According to PBE, orthorhombic CuGeO3 (Pmma) has a low-frequency dielectric constant of 7.8.

Measurements on FeTiO3 (R-3) find an ordered moment of 4 μB (ilmenite, for Fe). According to r2SCAN+U, ilmenite FeTiO3 (R-3) has a Fe spin moment of 3.42 Bohr magnetons.

As measured, LiNbO3 (R3c) has a size of the birefringence of 0.0919 (single crystal, at 600 nm). At the r2SCAN level, ferroelectric LiNbO3 (remark: on the structure from r²SCAN, of the electrons alone, at long wavelengths) shows a birefringence of 0.0574.

According to r2SCAN, PbTaSe2 (P-6m2) has a cohesive energy of 4.72 eV per atom.

According to vdW-DF-cx, NaCrSi2O6 (C2/c) has a C33 of 270 GPa, a C44 of 65.4 GPa and a C66 of 97.8 GPa.

According to AM05, L12-ordered CoPt3 has a heat of formation of -0.05 eV per atom.

Measurements on BiIO (P4/nmm) find a smallest direct gap of 1.94 eV (298 K, optical absorption). At the B3LYP level, tetragonal BiIO (P4/nmm) (remark: it relaxed far from the starting structure) shows a calculated minimum direct energy gap of 2.92 eV.

Experiment gives CdS4Yb2 (Fd-3m) a = 11.068 Å (spinel). According to vdW-DF3-opt2, spinel CdS4Yb2 has a cell length a of 11.097 Å.

According to revPBE, Ba2CuO6Te (C2/m) (remark: it relaxed far from the starting structure) has a highest vibrational frequency at Γ including longitudinal-transverse optical splitting of 637 1/cm.

At the r2SCAN level, A15 Cr3Ga shows a cohesive energy of 3.33 eV per atom.

Measurements on BCo (Pnma) find a volume of 7.86 Å³/atom (diffraction). According to r2SCANh, BCo (Pnma) has an average volume per atom of 7.4 Å^3/atom.

In the lab, CoO3Ti (R-3) shows a highest zone-centre phonon of 693 cm⁻¹ (ilmenite, single crystal, 300 K, polarized Raman scattering). According to r2SCAN, CoO3Ti (R-3) (remark: without LO-TO splitting) has an ω_max(Γ) of 679 1/cm.

At the MS2 level, 1T-CrTe2 (P-3m1) shows an average volume per atom of 25.1 Å^3/atom.

Experiment gives BW (β, orthorhombic Bf CrB-type, Cmcm) a Young's modulus of 608 GPa. At the r2SCAN+D4 level, α-BW shows a shear modulus of a randomly oriented polycrystal of 226 GPa, a polycrystalline Young's modulus E of 563 GPa, an isotropic Poisson ratio ν of 0.245, a C11 of 610 GPa, a C12 of 246 GPa and a C13 of 244 GPa.

According to PBE0, Ba2GdInSe5 (Cmc21) has a Gd spin moment of 7.00 Bohr magnetons.

Measurements on CuMnO2 (C2/m) find a bulk modulus of 116 GPa (monoclinic distorted delafossite, powder, synchrotron XRD in diamond anvil cell). At the optB88-vdW, Reuss's bound, as under hydrostatic pressure level, monoclinic CuMnO2 shows a bulk modulus K of 103 GPa.